First-principles data

r²SCAN+U gives FeZnSiO₄ (Cmcm, orthorhombic) an average QTAIM charge of Zn of 1.33 e, an average QTAIM charge of Fe of 1.52 e, an average QTAIM charge of Si of 3.30 e and an average QTAIM charge of O of -1.54 e. r²SCAN+rVV10 gives NaCs₂SbS₄ (Fddd, orthorhombic) a number of electrons in occupied 5p states per Cs atom of 6.0, a cesium 5p band centre (filled states only, valence band top at zero) of -7.71 eV, a number of electrons in occupied 5s states per Sb atom of 1.3, an antimony 5s band centre (filled states only, valence band top at zero) of -10.19 eV, a number of electrons in occupied 5p states per Sb atom of 2.6 and a number of electrons in occupied 3p states per S atom of 4.9. r²SCAN+rVV10 gives Pb₄PoS₃ (Amm2, orthorhombic) an energy offset between the first and second valence bands of 0.00 eV. r2SCAN predicts that ilmenite sodium niobium oxide has a principal component of the electric field gradient at the sodium site of -0.091 ×10²¹ V/m², a Na-site field-gradient asymmetry parameter of 0.00, an absolute value of eQV_zz/h at the sodium nucleus of 0.229 MHz, a highest NQR transition frequency for Na of 0.114 MHz, a principal component of the electric field gradient at the niobium site of 5.00 ×10²¹ V/m² and a Nb-site field-gradient asymmetry parameter of 0.00. When NaNbO3 (Pmc21) is measured, the quadrupole coupling is 2.1 MHz (for Na, for ²³Na, the larger of two sites, by nuclear magnetic resonance, on a sample made by solid-state synthesis) and the field gradient asymmetry is 0.7 (for Nb, give or take 0.1, by nuclear magnetic resonance). r2SCAN predicts that Ru5Ir3 (Pmm2) has an ε″ (interband, 0.5 eV) of 112, an ε″ (interband, 0.75 eV) of 63, an ε″ (interband, 1 eV) of 44, an ε″ (interband, 1.25 eV) of 41, an ε″ (interband, 1.5 eV) of 42 and an ε″ (interband, 2 eV) of 46. r2SCAN gives Cr₂Gd₂C₃ (C2/m, monoclinic) an average QTAIM charge of Gd of 1.57 e, an average QTAIM charge of Cr of 0.99 e and an average QTAIM charge of C of -1.71 e. r2SCAN gives NiFe₂ (Cmcm, orthorhombic) a plasma energy of 6.50 eV, a root-mean-square Fermi velocity of 5.05 ×10⁵ m/s, a product of electrical resistivity ρ and carrier mean free path λ of 8.56 ×10⁻¹⁶ Ω m², a lowest plasma frequency ωp of 6.32 eV, a maximum plasma energy ħω_p of 6.72 eV and a ρ × λ (best axis) of 7.05 ×10⁻¹⁶ Ω m². r²SCAN+U predicts that Cr₂AcCaO₈ (I4̄m2, tetragonal) has a density of states effective mass for electrons of 16 mₑ, an effective density of states in the conduction band at 300 K of 1.7e+21 cm^-3, an energy separation to the next conduction band of the same spin of 0.00 eV, a hole effective mass mp* of 6.6 mₑ, a mh* (DOS) of 5.9 mₑ and a valence-band effective DOS at 300 K of 3.6e+20 cm^-3. r²SCAN+SOC predicts that BiGa₃B₄O₁₂ (R32, rhombohedral) has a VB spin splitting of 0.00 meV and a magnitude of the conduction-band spin splitting of 270 meV. r2SCAN predicts that SnAl₄Au₃Ca₂ (P4̄m2, tetragonal) has a reflectivity at 450 nm of 53 %, a reflectivity at 550 nm of 56 %, a reflectivity at 633 nm of 55 % and a reflectivity at 650 nm of 54 %. r²SCAN+U predicts that VMgFrF₆ (Imma, orthorhombic) has a distance between the nearest vanadium and fluorine atoms of 1.91 Å, a distance between the nearest magnesium and fluorine atoms of 1.94 Å and a distance between the nearest francium and fluorine atoms of 3.13 Å. r2SCAN predicts that Al₂Pt₈Ta (C2/m, monoclinic) has a formation energy from the elements of -0.7 eV atom⁻¹.